* WPd2 (Immm), (100) surface, 6.9 Å film: HSE06 hybrid DFT average DOS within approximately ±0.2 eV of the Fermi level 0.524 states/eV per atom
* Ca2GeP2 (Cmc21, no. 36), neutral P on the Ge site, 30-atom supercell, elemental reference states: PBEsol+D3 (remark: doubtful: it includes the strain energy of another functional's geometry) E_form 0.49 eV
* Mg3YCu3 (P63/m), (0001) surface, 10.9 Å film: PET-MAD-S 1.6 (machine-learned potential) surface energy σ 1.09 J/m²
* Ga2In3N8Y3 (Pm, no. 6), neutral Ga monovacancy (site 2 of 2), calculated in a cell of 32 atoms: HSE06 hybrid DFT calculated maximum gap around the Fermi energy 1.505 eV, calculated highest occupied to lowest unoccupied eigenvalue gap 1.505 eV, M_tot per cell 3 μB, maximum site-projected spin moment 0.710 μB
* FeMn2Sn (F-43m, no. 216), (110) surface plane, 8.4 Å thick layer: r2SCAN+rVV10 workfunction 4.46 eV
* Ca3SnSe4 (P4/mmm), (110) surface, 5.9 Å film: DFT-LDA electron affinity χ 2.66 eV
* AsCu4 (I4/m, no. 87): r2SCAN meta-GGA average DOS within approximately ±0.2 eV of the Fermi level 0.286 states/eV per atom
* Cd3S2Te (Imm2, no. 44), (010) surface plane, 12.8 Å thick layer: HSE06 hybrid DFT ionisation energy 5.72 eV
* Co6FeMn5 (Cmmm, no. 65), (010) surface plane, 17.9 Å thick layer: HISS (remark: doubtful: it includes the strain energy of another functional's geometry) surface energy σ 0.52 J/m²
* MgSeO4 (Pnma), Ba substituting for Mg, 1 in 8: GGA-PBEsol (remark: doubtful: the cell isn't fully relaxed) substitution energy E_sub 0.09 eV
* CsK2CdF5 (Immm), (010) surface, 9.6 Å film: DFT-LDA electron affinity χ 3.67 eV
* Ni6PtZn2 (C2/m, no. 12), (100) surface plane, 11.3 Å thick layer: HISS average DOS within approximately ±0.2 eV of the Fermi level 0.223 states/eV per atom, spin polarization around the Fermi energy 4.88 %, maximum site-projected spin moment 1.000 μB
* NbNiTe5 (Cmcm, no. 63): rVV10 atomic volume 27.6 A^3/atom
* Ni3PtSi4 (P21/m, no. 11), Si-site Sb (next to 6 Ni and 2 Si), on 1 of 16 sublattice sites: vdW-DF-cx average DOS within approximately ±0.4 eV of the Fermi level 0.323 states/eV per atom
* Mo2NiRu (I4/mmm, no. 139): PET-OMat-S (machine-learned potential) G_VRH 113.9 GPa, Young's modulus E in the Hill approximation 297.4 GPa, C11 331.4 GPa, C12 235.9 GPa, C13 190.8 GPa, C33 391.7 GPa
* BaSn2SrZn2 (P-3m1, no. 164), (11-20) surface plane, 9.2 Å thick layer: r2SCAN+SOC (remark: doubtful: it includes the strain energy of another functional's geometry) surface energy σ 0.81 J/m²
* Ta2WSe4Te2 (P3m1), As substituting for Se (site 2 of 4), 1 in 16: rVV10 (remark: doubtful: the cell's symmetry or starting geometry may have kept it from a lower structure) average DOS within approximately ±0.4 eV of the Fermi level 0.611 states/eV per atom
* PdPt14W (P4/mmm, no. 123), neutral Pt monovacancy (site 1 of 5), calculated in a cell of 32 atoms: BEEF-vdW average DOS within approximately ±0.4 eV of the Fermi level 1.223 states/eV per atom
* CMgTi2 (R-3m, no. 166), (11-20) surface plane, 4.6 Å thick layer: r2SCAN meta-GGA surface energy σ 2.23 J/m²
* BiSSc2 (R-3m, no. 166), Bi-site As, on 1 of 7 sublattice sites: r2SCAN meta-GGA average DOS within approximately ±0.4 eV of the Fermi level 0.459 states/eV per atom
* Ca3PbH2 (Cmcm): GGA-PBEsol E_f -0.64 eV atom⁻¹
* Ag2LaO4 (C2/c, no. 15), neutral O monovacancy, calculated in a cell of 28 atoms: GGA-PBEsol maximum atomic displacement in the host lattice 0.270 angstrom
* MgHN (Ama2): mBEEF atomic volume 9.5 A^3/atom [lab value: MgHN (P6/m): volume 11.87 Å³/atom (300 K, diffraction)]
* Al3As2InP2 (Amm2, no. 38), neutral As monovacancy (next to 4 Al), 32-atom supercell, elemental reference states: PET-OMat-S (machine-learned potential) E_form 3.99 eV